formula	symmetry	system	method	result	expt.
2H-CuScO2	P6_3/mmc, no. 194	lattice fixed to that of CuInO2	GW (G0W0 from PBE)	calculated smallest direct gap 3.530 eV	unstrained CuScO2 (3-layer polytype, R-3m): optical gap = 3.88 eV (powder, UV-vis absorption spectra)
monoclinic NbVW2	C2/m, no. 12	-	SevenNet-l3i5 (machine-learned potential)	formation energy -0.05 eV/atom	-